Relaxed structures from a DFT study of Ge on Al's site in Y3Al5O12 (Ia-3d)

They can include metastable forms and reference structures, such as a clean host or a free molecule. Learned potentials proposed many of the starting structures, and made any amorphous part.

A periodic cell (Al19GeO48Y12, charge -1), relaxed in r2SCAN with forces of up to 0.23 eV/Å left:
80
Lattice="6.0052 6.0052 -6.0052 6.0052 6.0052 6.0052 6.0052 -6.0052 -6.0052" pbc="T T T"
O 11.622 0.59 -10.237
Al 10.51 0.001 -9.008
O 13.165 2.429 -8.646
O 9.401 1.234 -8.416
Al 11.967 3.003 -7.519
O 8.418 3.37 -7.215
O 7.841 -0.36 -6.588
O 12.664 4.199 -6.465
O 6.597 -4.217 -6.367
O 11.373 1.808 -6.363
Al 9.041 -1.487 -6.007
Al 6.044 0.017 -5.993
Al 12.005 0.014 -5.996
Y 8.999 1.512 -5.99
Al 9.011 4.506 -5.992
Y 15.008 4.503 -6.014
O 6.636 1.797 -5.579
O 10.242 -0.355 -5.382
O 7.765 5.607 -5.427
O 13.866 6.38 -5.442
O 8.362 -2.557 -4.808
O 14.427 2.638 -4.787
O 9.597 3.393 -4.754
Y 6.007 -2.987 -4.511
Al 5.965 2.996 -4.499
Y 12.053 3.018 -4.505
O 11.978 5.237 -4.331
O 6.364 -0.594 -4.213
O 12.38 0.607 -4.206
O 9.111 7.327 -3.735
O 8.647 1.209 -3.606
O 15.407 4.773 -3.591
O 4.769 2.376 -3.361
O 7.165 3.573 -3.374
O 13.254 8.43 -3.399
Ge 10.506 5.961 -3.058
Al 8.954 -2.973 -3.022
Y 4.492 -0.002 -3.003
Al 7.507 0.002 -3.009
Y 10.517 0.001 -2.999
Al 3.008 2.994 -2.986
Al 8.957 2.985 -2.979
Y 7.48 6.013 -2.995
Y 13.547 6.001 -3.002
O 4.764 -2.377 -2.645
O 10.786 2.428 -2.628
O 13.264 3.569 -2.59
O 8.648 -1.2 -2.407
O 2.634 1.204 -2.391
O 9.088 4.701 -2.23
O 6.367 0.601 -1.805
O 5.616 5.416 -1.771
O 11.86 6.729 -1.719
Y 6.015 2.991 -1.495
Al 12.012 3.011 -1.498
Y 12.029 8.993 -1.502
O 8.366 2.56 -1.202
O 3.639 3.361 -1.193
O 9.59 8.625 -1.245
O 4.236 -0.377 -0.575
O 10.255 0.361 -0.628
O 7.754 6.416 -0.569
O 11.421 4.247 -0.386
Al 6.073 -0.025 -0.032
Y 2.981 1.501 0.019
Al 9.058 1.498 -0.007
Y 8.973 4.507 -0.004
Al 9.006 7.511 -0.01
Al 12.013 11.996 -0.007
O 5.426 1.75 0.387
O 6.593 4.217 0.367
O 11.378 10.204 0.359
O 10.228 6.381 0.581
O 9.642 2.647 1.198
Al 6.007 2.99 1.499
O 8.633 4.798 2.399
O 4.78 3.583 2.624
Al 9.008 3.011 2.992
Al 7.507 6.005 3.006
O 6.377 5.395 4.209
